First-principles data

orthorhombic Pd2GeSi (space group No. 31) | SevenNet-0 (machine-learned potential) | formation energy -0.5 eV/atom
tetragonal LiFeP (space group No. 129) | PBEsol | formation energy -0.7 eV/atom
monoclinic SnPtS4 (space group No. 10), nanosheet, 1 layer | PET-MAD-S 1.6+D3(BJ) (machine-learned potential) | formation energy -0.5 eV/atom
Mo2GeSi3 (space group Amm2) | PET-OMAD-S (machine-learned potential) | formation energy -0.5 eV/atom
hexagonal cadmium sulfide | PBE (remark: doubtful: it includes the strain energy of another functional's geometry) | formation energy -0.6 eV/atom; vs measured: formation enthalpy = -161.9 kJ/mol (hexagonal)
rhombohedral GeBiSbTe4 (space group No. 160) | rev-vdW-DF2 | formation energy -0.1 eV/atom
monoclinic TiNb5Cr2C4 (space group No. 6) | PET-OMat-S (machine-learned potential) | formation energy -0.4 eV/atom
monoclinic LiNbO3 (lithium niobate) (space group No. 15) | r2SCAN | formation energy -2.7 eV/atom; vs measured: LiNbO3 (rhombohedral, R3c): formation enthalpy = -1342 kJ/mol, or -2.782 eV/atom (powder, 298 K, oxide melt solution calorimetry with thermochemical cycle)
tetragonal In2GaSb3 (space group No. 119) | PET-OMat-S (machine-learned potential) | formation energy -0.1 eV/atom
trigonal TiSn2S3Se3 (space group No. 156) | rev-vdW-DF2 | formation energy -0.7 eV/atom
trigonal GeSSe (space group No. 156), nanosheet, 1 layer | LDA | formation energy -0.2 eV/atom
monoclinic In3Al3P4As2 (space group No. 8) | PBEsol | formation energy -0.3 eV/atom
monoclinic Sn2Si3C2Ge3 (space group No. 8) | LDA (remark: doubtful: it includes the strain energy of another functional's geometry) | formation energy 0.4 eV/atom
rhombohedral CsKZnS2O6 (space group No. 160) | PBE | formation energy -1.5 eV/atom
orthorhombic IrSbS (space group No. 31) | RPBE (remark: doubtful: it includes the strain energy of another functional's geometry) | formation energy -0.3 eV/atom
K8SnSi3O12 (space group Pm) | PBEsol | formation energy -2.1 eV/atom
monoclinic VSnSe4 (space group No. 10) | PBE (remark: doubtful: it includes the strain energy of another functional's geometry) | formation energy -0.5 eV/atom
cubic Au3Cd (space group No. 221) | PBE | formation energy -0.1 eV/atom
rhombohedral Zr3CN (space group No. 161) | PET-OMat-S (machine-learned potential) | formation energy -1.1 eV/atom
tetragonal Hf7ZrC8 (space group No. 123) | LDA (remark: doubtful: it includes the strain energy of another functional's geometry) | formation energy -1.1 eV/atom
trigonal InBP2 (space group No. 156) | PBEsol (remark: doubtful: it includes the strain energy of another functional's geometry) | formation energy 0.1 eV/atom
2H delafossite copper indium oxide | PBE | formation energy -1.1 eV/atom
hexagonal ZrNiAl (space group No. 189) | PBEsol | formation energy -0.7 eV/atom
rhombohedral SnHfO3 (space group No. 148) | r²SCAN+rVV10 (remark: doubtful: it includes the strain energy of another functional's geometry) | formation energy -2.8 eV/atom
Ti2HgSn (space group Pmmm) | LDA | formation energy -0.3 eV/atom
hexagonal CO2 (carbon dioxide) (space group No. 180) | PBE+D3 (remark: doubtful: it includes the strain energy of another functional's geometry) | formation energy -0.6 eV/atom
cubic Ba2ZrSnO6 (space group No. 225) | r2SCAN | formation energy -3.1 eV/atom
3R-molybdenum ditelluride | r2SCAN (remark: doubtful: it includes the strain energy of another functional's geometry) | formation energy -0.3 eV/atom; vs measured: MoTe2 (P21/m): formation enthalpy = -84 kJ/mol (powder, 298.15 K, quoted from O'Hare and Hope)
orthorhombic CdHgSe2 (space group No. 31) | PBE | formation energy -0.4 eV/atom
monoclinic Hf2S3Se (space group No. 8), nanosheet, 1 layer | PBE+D3(BJ) | formation energy -1.5 eV/atom
Sc6In2CN (space group Fm-3m) | optB88-vdW (remark: doubtful: it includes the strain energy of another functional's geometry) | formation energy -1.0 eV/atom
orthorhombic Al3As2Sb (space group No. 44) | PBEsol | formation energy -0.3 eV/atom